PBE gives GeO2 [C2/m] an average volume per atom of 11.3 Å3/atom. Measurements on GeO2 (P42/mnm) find a volume of 9.26 Å³/atom (diffraction).
PBEsol predicts that ordered AlP0.5Sb0.5 [P3m1, No. 156] has an average volume per atom of 24.5 Å3/atom.
MACE-MPA-0 (machine-learned potential) predicts that the strontium copper nitride SrCu2N2 [P2/m, No. 10] has an average volume per atom of 14.7 Å3/atom.
GFN1-xTB (tight binding) predicts that Al6As5P [P31m] has an average volume per atom of 21.6 Å3/atom.
SevenNet-l3i5+D3(BJ) (machine-learned potential) gives ordered ZnSe0.5S0.5 [P-4m2, No. 115] an average volume per atom of 21.1 Å3/atom.
PBE+D3(BJ) gives 1T-hafnium diselenide an average volume per atom of 24.2 Å3/atom.
MACE-MPA-0 (machine-learned potential) predicts that the indium gallium antimonide In2GaSb3 [I-4m2, No. 119] has an average volume per atom of 33.9 Å3/atom.
LDA predicts that ordered Hf0.5Ti0.5SeTe [P2/m, No. 10] has an average volume per atom of 24.3 Å3/atom.
PBEsol gives La2Ni3PdZn3Ge3 [P3m1, No. 156] an average volume per atom of 16.5 Å3/atom.
SevenNet-0+D3(BJ) (machine-learned potential) predicts that BiSb3Te6 [Cm, No. 8] has an average volume per atom of 31.9 Å3/atom.
rev-vdW-DF2 gives PdPtSTe [R3m, No. 160] an average volume per atom of 20.0 Å3/atom.
PBE gives Fe6As2P [P-6] an average volume per atom of 12.1 Å3/atom.
PET-OMAD-S (machine-learned potential) gives Au2In3Sn intermetallic [R3m, No. 160] an average volume per atom of 23.6 Å3/atom.
PBE predicts that LiSbTe2 [P-3m1, No. 164] has an average volume per atom of 29.2 Å3/atom.
PET-OMAD-S (machine-learned potential) predicts that the tin lead sulfide SnPb2S3 [Immm, No. 71] has an average volume per atom of 25.0 Å3/atom.
PBE predicts that the indium gallium aluminum phosphide In2GaAl3P6 [Cm, No. 8] has an average volume per atom of 22.6 Å3/atom.
SevenNet-0 (machine-learned potential) predicts that cubic gallium phosphide has an average volume per atom of 20.9 Å3/atom. Experimentally, it has a volume of 20.24 Å³/atom (diffraction).
PBE+D3(BJ) gives HfSSe [Cm, No. 8] an average volume per atom of 23.0 Å3/atom.
PET-OMat-S (machine-learned potential) predicts that cubic BaTiO3 [Pm-3m] has an average volume per atom of 13.1 Å3/atom. Measurements on BaTiO3 (Pm-3m) find a volume of 12.87 Å³/atom (diffraction).
PET-OMAD-S (machine-learned potential) predicts that SnGe [F-43m] has an average volume per atom of 28.5 Å3/atom.
PBE gives ordered CsCd0.5Hg0.5Br3 [P-3m1, No. 164] an average volume per atom of 37.9 Å3/atom.
PET-OMat-S (machine-learned potential) gives ordered Ta2.5Nb0.5B2 [P4/m, No. 83] an average volume per atom of 12.8 Å3/atom.
PBEsol gives ordered Sn0.75Si0.25S2 [C2, No. 5] an average volume per atom of 25.5 Å3/atom.
PBE+D3(BJ) gives WMoSe3Te [Pmc21] an average volume per atom of 21.0 Å3/atom.